First-principles data

Compound, Space group, Case, Method, Remark, Result, measured
Ba2NbSnO6, #123, -, SevenNet-0 (machine-learned potential), -, shear modulus (Hill average) 71.56 GPa; Young's modulus (Hill average) 178.1 GPa; elastic constant C11 223.4 GPa; elastic constant C12 57.27 GPa; elastic constant C13 64.22 GPa; elastic constant C33 228.5 GPa, -
Sr2PbTiO6, #99, -, SevenNet-0 (machine-learned potential), doubtful: it relaxed to a cell whose proportions differ from the given one's by over 8%, shear modulus (Hill average) 33.37 GPa; Young's modulus (Hill average) 86.67 GPa; elastic constant C11 163.0 GPa; elastic constant C12 76.55 GPa; elastic constant C13 53.83 GPa; elastic constant C33 60.05 GPa, -
Pb2WTeO8, #82, -, SevenNet-0 (machine-learned potential), -, shear modulus (Hill average) 18.39 GPa; Young's modulus (Hill average) 50.49 GPa; elastic constant C11 99.01 GPa; elastic constant C12 64.56 GPa; elastic constant C13 48.72 GPa; elastic constant C33 81.51 GPa, -
Nb4Ni3P8, #115, -, SevenNet-l3i5 (machine-learned potential), -, shear modulus (Hill average) 52.31 GPa; Young's modulus (Hill average) 145.6 GPa; elastic constant C11 323.0 GPa; elastic constant C12 189.5 GPa; elastic constant C13 180.7 GPa; elastic constant C33 281.2 GPa, -
PZT 50/50 (Pb2ZrTiO6), #99, -, DFT-PBE, -, shear modulus (Hill average) 33.64 GPa; Young's modulus (Hill average) 87.00 GPa; energy relative to the Pmm2 structure -7.80 meV/atom; Poisson's ratio (Hill average) 0.293; longitudinal speed of sound in a polycrystal 3.908 km/s, "PbZr0.5Ti0.5O3 (alloy): shear modulus = 30 GPa (ceramic, sample possibly porous)"
MgNiF4, #65, -, DFT-PBEsol, -, shear modulus (Hill average) 46.20 GPa; Young's modulus (Hill average) 121.9 GPa; largest spin moment on one atom 1.686 μB; Poisson's ratio (Hill average) 0.319; longitudinal speed of sound in a polycrystal 6.573 km/s; transverse speed of sound in a polycrystal 3.388 km/s, -
FeCoPdNi, #25, -, MACE-MPA-0 (machine-learned potential), -, shear modulus (Hill average) 84.83 GPa; Young's modulus (Hill average) 220.0 GPa; Poisson's ratio (Hill average) 0.297; longitudinal speed of sound in a polycrystal 5.623 km/s; transverse speed of sound in a polycrystal 3.023 km/s; elastic Debye temperature 432.8 K, -
antimony trisulfide (Sb2S3), #166, -, SevenNet-0+D3(BJ) (machine-learned potential), -, shear modulus (Hill average) 13.87 GPa; Young's modulus (Hill average) 37.72 GPa; elastic constant C11 65.43 GPa; elastic constant C12 36.89 GPa; elastic constant C13 34.21 GPa; elastic constant C33 62.42 GPa, -
Sn2GeSiO8, #5, -, MACE-MPA-0 (machine-learned potential), -, shear modulus (Hill average) 18.40 GPa; Young's modulus (Hill average) 40.67 GPa, -
BaPbHf2O6, #123, -, MACE-MPA-0 (machine-learned potential), -, shear modulus (Hill average) 90.06 GPa; Young's modulus (Hill average) 229.3 GPa; elastic constant C11 308.9 GPa; elastic constant C12 101.7 GPa; elastic constant C13 96.05 GPa; elastic constant C33 309.0 GPa, -
wurtzite indium nitride, -, -, DFT-PBEsol, -, shear modulus (Hill average) 54.12 GPa; Young's modulus (Hill average) 143.2 GPa; elastic constant C11 214.5 GPa; elastic constant C12 106.2 GPa; elastic constant C13 88.01 GPa; elastic constant C33 222.7 GPa, "C12 = 104 GPa (298 K); InN (P63mc): C11 = 225 GPa (film, grazing-incidence inelastic x-ray scattering), C13 = 108 GPa (film, grazing-incidence inelastic x-ray scattering), C33 = 265 GPa (film, grazing-incidence inelastic x-ray scattering)"
Sn2GeSi, #115, -, PET-MAD-S 1.6 (machine-learned potential), -, shear modulus (Hill average) 24.27 GPa; Young's modulus (Hill average) 63.34 GPa; elastic constant C11 90.75 GPa; elastic constant C12 28.48 GPa; elastic constant C13 43.29 GPa; elastic constant C33 75.22 GPa, -
NbTaC2, #123, -, PET-OMAD-S (machine-learned potential), -, shear modulus (Hill average) 142.4 GPa; Young's modulus (Hill average) 367.1 GPa; elastic constant C11 471.3 GPa; elastic constant C12 264.6 GPa; elastic constant C13 132.9 GPa; elastic constant C33 602.9 GPa, -
Tl2SnGeCl6, #6, -, SevenNet-0 (machine-learned potential), -, shear modulus (Hill average) 3.18 GPa; Young's modulus (Hill average) 8.59 GPa; Poisson's ratio (Hill average) 0.349; longitudinal speed of sound in a polycrystal 1.843 km/s; transverse speed of sound in a polycrystal 0.887 km/s; elastic Debye temperature 92.21 K, -
antiperovskite Sc3InN, #221, -, PET-OMat-S (machine-learned potential), -, shear modulus (Hill average) 83.41 GPa; Young's modulus (Hill average) 197.7 GPa; elastic constant C11 209.8 GPa; elastic constant C12 51.85 GPa; elastic constant C44 86.52 GPa; Poisson's ratio (Hill average) 0.185, -
CdZn3O4, R3m, -, DFT-PBEsol, -, shear modulus (Hill average) 27.51 GPa; Young's modulus (Hill average) 77.09 GPa; elastic constant C11 175.8 GPa; elastic constant C12 103.1 GPa; elastic constant C13 97.44 GPa; elastic constant C33 227.8 GPa, -
HfSnS4, #164, same cell size and shape as HfSnSe4, PBE+D3(BJ), -, shear modulus (Hill average) 15.85 GPa; Young's modulus (Hill average) 35.69 GPa; elastic constant C11 98.20 GPa; elastic constant C12 14.80 GPa; elastic constant C13 -1.13 GPa, -
HfZrN2, #123, -, SevenNet-0 (machine-learned potential), -, shear modulus (Hill average) 98.57 GPa; Young's modulus (Hill average) 263.6 GPa; elastic constant C11 394.5 GPa; elastic constant C12 248.2 GPa; elastic constant C13 166.7 GPa; elastic constant C33 476.0 GPa, -
rocksalt germanium monosulfide, #225, -, DFT-r2SCAN, -, shear modulus (Hill average) 53.70 GPa; Young's modulus (Hill average) 128.2 GPa; elastic constant C11 187.7 GPa; elastic constant C12 10.73 GPa; elastic constant C44 37.97 GPa; Poisson's ratio (Hill average) 0.194, -
Ag2TiMoO6, #123, -, CHGNet 0.3.0 (machine-learned potential), -, shear modulus (Hill average) 61.83 GPa; Young's modulus (Hill average) 164.9 GPa; elastic constant C11 299.2 GPa; elastic constant C12 101.6 GPa; elastic constant C13 98.75 GPa; elastic constant C33 289.7 GPa, -
potassium phosphide (K3P), #194, same cell size and shape as K3As, DFT (LDA), -, shear modulus (Hill average) 6.30 GPa; Young's modulus (Hill average) 16.40 GPa; elastic constant C11 23.44 GPa; elastic constant C12 13.90 GPa; elastic constant C13 4.09 GPa, -
Ga3As2Sb, #156, -, DFT-PBEsol, -, shear modulus (Hill average) 36.37 GPa; Young's modulus (Hill average) 91.13 GPa; elastic constant C11 113.8 GPa; elastic constant C12 38.27 GPa; elastic constant C13 30.34 GPa; elastic constant C33 127.7 GPa, -
FeCoNi2, Pmmm, -, SevenNet-0 (machine-learned potential), not the ground state, shear modulus (Hill average) 50.97 GPa; Young's modulus (Hill average) 136.6 GPa; highest zone-centre vibration of the computed cell 288.9 cm⁻¹, -
boron antimonide (BSb), #187, -, rev-vdW-DF2, -, shear modulus (Hill average) 28.93 GPa; Young's modulus (Hill average) 72.23 GPa; elastic constant C11 246.0 GPa; elastic constant C12 87.02 GPa; elastic constant C13 0.89 GPa; elastic constant C33 21.08 GPa, -